formula; symmetry; case; experiment; theory; remark; result
ordered ZnS0.5Se0.5; No. 115; -; -; r2SCAN; without LO-TO splitting; ω_max(Γ) 285 cm^-1
TiNbMo2N4; Cm; -; -; PBE; -; formation energy per atom -0.97 eV atom⁻¹
Cu2InGaO4; P-3m1; at 6 GPa; -; PBEsol; -; volumetric strain -4.003 %
Li2CuAs; No. 225; -; -; PET-MAD-S 1.6 (machine-learned potential); -; mean atomic volume 13.3 Å³ per atom
RuCoNiSi6; No. 156; sheared by +1.5% between the [11-20] and [0001] axes; -; optB88-vdW; -; D(E) averaged from about 0.2 eV below to about 0.2 eV above E_F 0.362 states/eV per atom
WS2 (tungsten disulfide); No. 194; uniaxial strain ∥ [1-100]: +1.5%; WS2 (P63/mmc): highest zone-centre phonon = 438 cm⁻¹ (at 300 K, by infrared reflectance, on a pressed pellet); PET-OMat-S+D3(BJ) (machine-learned potential); without LO-TO splitting; ω_max(Γ) 434 cm^-1
Lu2Mn2Ga2O9; Pbam; -; -; PBE+U; -; "unit-cell edge length a 7.212 Å; unit-cell edge length b 9.088 Å; c lattice constant 5.951 Å"
cotunnite (lead chloride); -; biaxially strained by +1.5% in the (001) plane; -; r2SCAN; doubtful; hole conductivity effective mass (directional harmonic mean) 4.589 m_e
NbTiN; No. 31; -; -; r2SCAN; doubtful: it includes the strain energy of another functional's geometry; formation energy per atom -1.29 eV atom⁻¹
LaNbO3; Pm-3m; -; -; r2SCAN; -; ν_H 0.415
SrMg2N2; No. 99; -; -; AM05; -; compression modulus 76 GPa
ordered Si0.5Ge0.5; No. 44; -; -; r2SCAN; -; softest optical mode frequency at q = 0 (negative if unstable) 107.7 cm^-1
ZnC2S4; P21/c; -; -; LDA; doubtful: it includes the strain energy of another functional's geometry; formation energy per atom 0.04 eV atom⁻¹
CaCO3 (calcium carbonate); No. 160; -; -; MACE-MPA-0 (machine-learned potential); -; softest optical mode frequency at q = 0 (negative if unstable) -124.9 cm^-1
MgNb3; Fm-3m; -; -; PET-OMAD-S (machine-learned potential); -; mean atomic volume 17.8 Å³ per atom
Nb2TaGeO8; No. 25; at a pressure of 8 GPa; -; PBEsol; -; D(E) averaged from about 0.4 eV below to about 0.4 eV above E_F 0.384 states/eV per atom
WSeTe; No. 164; -; -; PBE+D3(BJ); -; mean atomic volume 21.9 Å³ per atom
ordered MoS0.25Se1.75; No. 156; biaxially strained by -0.5% in the (0001) plane; -; PBE+D3(BJ); -; "hole conductivity effective mass (directional harmonic mean) 1.155 m_e; elastic strain energy 0.785 meV per atom; average in-plane stress (tensile positive) -1.162 GPa"
NaCl-type potassium bromide; -; -; volume = 35.69 Å³/atom (diffraction); LDA; -; mean atomic volume 32.1 Å³ per atom
In2AlAsSb2; No. 156; -; -; PBE; -; mean atomic volume 32.0 Å³ per atom
ordered Ga0.5Al0.5P0.5Sb0.5; No. 25; -; -; PET-MAD-S 1.6 (machine-learned potential); -; mean atomic volume 24.5 Å³ per atom
Sn5Ge; No. 8; biaxially strained by +3.6% in the (010) plane; -; LDA+SOC; doubtful; D(E) averaged from about 0.4 eV below to about 0.4 eV above E_F 0.143 states/eV per atom
Ba2CuWO6; I4/mmm; -; Ba2CuWO6 (I4/m): volume = 13.37 Å³/atom (diffraction); MACE-MPA-0 (machine-learned potential); -; mean atomic volume 14.2 Å³ per atom
ErS; Fm-3m; -; -; PBEsol; not the ground state; magnetic moment 1.11 μ_B/atom